Simulation summary

compound	symmetry	case	theory	cell volume per atom [Å^3/atom]	experimental value
AsF4Li	C2, monoclinic	-	r2SCAN	15.6	-
KLuO8S2	P-3m1, trigonal	-	r2SCAN	15.8	-
Fe2Li5N4	I222, orthorhombic	-	r2SCAN	9.6	-
NW	Pm-3m, cubic	no spin	r2SCAN	11.5	NW (P-6m2): volume = 10.23 Å³/atom (diffraction)
NSTa	Pmmn, orthorhombic	-	r²SCAN+rVV10	17.3	-
CsI4In	I41, tetragonal	-	PBE	83.9	CsI4In (P21/c): volume = 47.41 Å³/atom (diffraction)
Ag2As2BaSr	P-3m1, trigonal	-	PBE	26.9	-
PRe3S3	P-1, triclinic	-	r2SCAN	18.9	-
CuMn4S8	R-3, rhombohedral	-	r2SCAN	18.5	-
Bi2PbSe4	R-3m, rhombohedral	-	r2SCAN	30.0	-
KMnH3	Cmcm	-	r2SCAN	16.9	-
CaH3K	Pnma, orthorhombic	-	PBE	17.8	-